| compound | space group | case | experiment | theory | remark | result |
|---|---|---|---|---|---|---|
| spinel cadmium indate | Fd3̄m | +2.25% biaxial strain in the (110) plane | - | DFT-PBEsol | - | average electron effective mass 0.13 mₑ |
| WMoSe4 | - | sheet, +2.25% uniaxial strain along a shortest lattice vector | - | GLLB-SC | - | hole eff. mass (directional harmonic avg.) 0.505 mₑ |
| Hf₃ZrSe₄Te₄ | - | free-standing 2D crystal, -3% biaxial strain in its plane | - | PET-OMat-S (machine-learned potential) | - | strain-induced change in total energy 14.03 meV/atom; mean in-plane stress (σxx + σyy)/2 (negative in compression) -1.723 N/m |
| Hf₃Cr₃C₄ | P3m1 | - | - | r²SCAN+rVV10 | - | computed Eg 0.0 eV |
| NaLiSn₄O₆ | P3̄m1 | on the lattice of NaLiTi4O6 | - | DFT (LDA) | doubtful | mean density of states in a window of roughly ±0.4 eV centred on EF 0.281 states/eV per atom |
| NaCl-type silver iodide | - | - | AgI (P63mc): highest zone-centre phonon 112 cm⁻¹ (nanostructure, Raman scattering) | PET-MAD-S 1.6 (machine-learned potential) | without LO-TO splitting | highest optical phonon frequency at Γ 50 cm⁻¹ |
| In₂GaAlSe₆ | P6̄m2 | - | - | SevenNet-0+D3(BJ) (machine-learned potential) | - | Hill-averaged shear modulus GH 7.08 GPa; aggregate Young's modulus Y (VRH) 20.45 GPa; single-crystal elastic constant C11 70.04 GPa; single-crystal elastic constant C12 68.93 GPa; single-crystal elastic constant C13 45.30 GPa; single-crystal elastic constant C33 94.86 GPa |
| Pb₃ZrNb₂O₉ | P4mm | - | - | DFT-PBEsol | - | ΔEf -2.2 eV per atom |
| Cu₂Co₃Ni₃ | P4mm | - | - | SCAN | - | total magnetic moment per atom 0.9 μB per atom |
| B₂CS | R3m | - | - | DFT-PBEsol | - | εs 10 |
| BaFe₂S₃ | Cmcm | - | - | DFT (LDA) | - | mean density of states in a window of roughly ±0.4 eV centred on EF 0.564 states/eV per atom |
| PtNi₆CuAl₈ | Pmmm | -0.5% uniaxial strain along [001] | - | DFT (LDA) | - | a-axis lattice constant 2.868 Å; length of lattice vector b 5.741 Å; c 11.57 Å; density 7.209 g cm⁻³; average nearest-neighbour interatomic distance 2.471 Å; shortest Ni nearest-neighbour distance 2.443 Å |
| ZnFeO2 | P4/mmm | - | - | MACE-MPA-0 (machine-learned potential) | - | cell volume per atom 11 A^3/atom |
| InGaS2 | - | sheet, on the lattice of InGaSe2 | - | DFT-HSE06 | - | computed min. direct gap 1.962 eV |
| ScCuSTe | Pmm2 | -3% uniaxial strain along [001], other dimensions held | - | DFT-PBEsol | without LO-TO splitting | highest optical phonon frequency at Γ 403 cm⁻¹ |
| PbSi₂CGe₂ | P3m1 | -0.8% biaxial strain in the (0001) plane | - | rVV10 | - | mean density of states in a window of roughly ±0.2 eV centred on EF 0.270 states/eV per atom; strain-induced change in total energy 1.371 meV/atom; mean in-plane normal stress in the tension-positive convention -1.315 GPa |
| InSbSeTe2 | R3m | - | - | DFT (LDA) | - | single-crystal elastic constant C44 14.51 GPa |
| W3MoSe8 | - | sheet | - | HSE06@PBE | - | computed Eg 2.1 eV |
| SnSi₂CGe₂ | P3m1 | - | - | r²SCAN+rVV10 | - | cell volume per atom 18 A^3/atom |
| Ca₃PVO₇ | I4mm | - | - | DFT-PBE | - | mean density of states in a window of roughly ±0.4 eV centred on EF 0.186 states/eV per atom; spin polarization near the Fermi level 57.38 %; maximum local spin moment 1.389 μB |
| PbHfN₂ | P4/nmm | on the lattice of PbTiN2 | - | DFT-r2SCAN | - | average nearest-neighbour interatomic distance 2.065 Å; average distance from the Hf site to its 5 nearest neighbors 2.074 Å |
| Cu₂TlSe₂ | I4/mmm | - | - | vdW-DF-cx | - | mean density of states in a window of roughly ±0.2 eV centred on EF 0.505 states/eV per atom |
| MnFe₂Ni₃ | Pmmm | -1.2% biaxial strain in the (100) plane | - | DFT-PBEsol | - | total magnetic moment per atom 1.3 μB per atom |
| MnCoSb₄ | P2/m | -1% uniaxial strain along [100] | - | DFT-PBEsol | - | total magnetic moment per atom 0.3 μB per atom |
| NbWCrSi₆ | I4mm | - | - | PET-OMat-S (machine-learned potential) | - | ΔEf -0.4 eV per atom |
| NbWTi₂O₈ | Immm | - | - | DFT-PBEsol | - | cell volume per atom 11 A^3/atom |
| FeMnNi | P3m1 | - | - | DFT-PBEsol | - | ΔEf 0.0 eV per atom |
| MgGeSi₂N₄ | I4̄ | at 8 GPa | - | DFT (LDA) | doubtful: the gap is so narrow that the bands may be crossed or inverted | computed min. direct gap 1.178 eV |
| LaPd₂ | P6/mmm | - | - | DFT-r2SCAN | - | mean density of states in a window of roughly ±0.2 eV centred on EF 0.535 states/eV per atom; mean Fermi velocity ⟨vF⟩ 4.666 10⁵ m/s |
| PdNiGe₂ | P2₁/m | - | - | LAK | - | mean density of states in a window of roughly ±0.2 eV centred on EF 0.320 states/eV per atom |
| aluminum antimonide | F4̄3m | - | Poisson's ratio 0.268 (isotropic average of measured elastic constants), Knoop hardness 4 GPa, longitudinal speed of sound 4.91 km/s, transverse speed of sound 2.84 km/s, Debye temperature 292 K (referred to 0 K) | DFT-PBE | - | Poisson's ratio from the Hill-averaged bulk and shear moduli 0.255; Vickers hardness (empirical model) 4.371 GPa; longitudinal wave velocity of the polycrystalline aggregate 4.633 km s⁻¹; transverse sound velocity vt of the polycrystalline aggregate 2.659 km s⁻¹; Debye temperature from elastic constants 282.5 K |
| Na6CSe | R-3m | - | - | SevenNet-l3i5 (machine-learned potential) | doubtful: it relaxed to a cell whose proportions differ from the given one's by over 8% | cell volume per atom 29 A^3/atom |